| Crystal | Space group | Functional | Mean atomic volume [Å^3/atom] | lab value |
|---|---|---|---|---|
| tetragonal palladium(II) sulfide | - | r²SCAN | 17.4 | volume = 17.07 Å³/atom (diffraction) |
| Ba2GaNbO6 | P-3m1 | r²SCAN | 13.6 | - |
| CsRbNi12In14 | P-3m1 | r2SCAN+rVV10 | 20.0 | - |
| CsCu5AuP2 | P4/mmm | r²SCAN | 18.9 | - |